- β-gallium(II) selenide, (0001) plane strained biaxially by -2.25%, remaining dimensions unchanged: r2SCAN0 calculated smallest direct gap 3.201 eV; vs measured: unstrained GaSe (P63/mmc): smallest direct gap = 1.97 eV (powder, diffuse reflectance)
- HgCd3S2Se2 (Pmm2): r2SCAN calculated smallest direct gap 0.716 eV
- Cd2HgSe3 (Imm2, orthorhombic): B3PW91 calculated smallest direct gap 0.942 eV
- ZnGeO2 (Cmc21, orthorhombic): PBEsol calculated smallest direct gap 2.066 eV
- In2GaP3 (I-4m2): PBEsol calculated smallest direct gap 0.557 eV
- ordered AlAs0.5Sb0.5 (Pmn21, orthorhombic): LDA calculated smallest direct gap 0.848 eV
- La3NbO7 (Cmcm, orthorhombic): r2SCAN calculated smallest direct gap 3.474 eV
- GaAlO3 (Cm, monoclinic), (001) in-plane biaxial strain of +0.5%: HSE06@PBE calculated smallest direct gap 4.789 eV; vs measured: GaAlO3 (alloy, R-3c): band gap = 6.45 eV (film, XPS energy-loss onset)
- defect chalcopyrite cadmium gallium telluride: PBE calculated smallest direct gap 1.063 eV
- ordered Sc0.375Ga0.25Al0.375N (P3m1, trigonal), with the lattice vectors of In3Ga2Al3N8: PBE calculated smallest direct gap 2.337 eV
- SnZnO2 (Pm, monoclinic): PBE+D3(BJ) calculated smallest direct gap 0.646 eV
- ordered W0.5Mo0.5S0.5Se1.5 (P3m1, trigonal), uniaxially strained by +1.6% along [11-20]: LDA calculated smallest direct gap 1.214 eV
- NaLaSn2O6 (I-42m), -2% biaxial strain in the (110) plane: PBEsol calculated smallest direct gap 2.204 eV
- Mg2SnSiO6 (Cc): r2SCAN calculated smallest direct gap 2.863 eV
- ordered Sn0.0625Si0.25Ge0.6875 (Pm, monoclinic), (010) in-plane biaxial strain of +1%: HSE06 calculated smallest direct gap 0.586 eV
- Cs2GeCl3I3 (R3m): HSE06 calculated smallest direct gap 1.094 eV
- Li2TeO3 (Cc), +1% biaxial strain in the (100) plane: PBE0@PBE calculated smallest direct gap 4.909 eV
- SrLaGaO4 (strontium lanthanum gallate) (I4mm, tetragonal), (110) in-plane biaxial strain of +1.5%: GW (G0W0 from PBE) calculated smallest direct gap 5.347 eV
- ordered K0.5Li0.5HSe (P-4m2, tetragonal): r2SCAN calculated smallest direct gap 2.977 eV
- GaAlPAs (Pmm2), +1% biaxial strain in the (001) plane, other dimensions held: HSE03 calculated smallest direct gap 1.960 eV
- PbSrTi2O6 (Pmm2, orthorhombic): PBEsol calculated smallest direct gap 2.834 eV
- CaTiO3 (calcium titanium oxide) (P4mm, tetragonal): GW (G0W0 from PBE) calculated smallest direct gap 4.704 eV; vs measured: CaTiO3 (orthorhombic perovskite, Pnma): smallest direct gap = 3.5 eV (Gamma-Gamma, approximate)
- In3TeSeS (Cm): HSE06 (remark: doubtful: the step to a band edge, which was taken from another method's bands, may not hold here) calculated smallest direct gap 0.982 eV
- cubic PbTiO3 (Pm-3m), at 12 GPa: WC calculated smallest direct gap 1.464 eV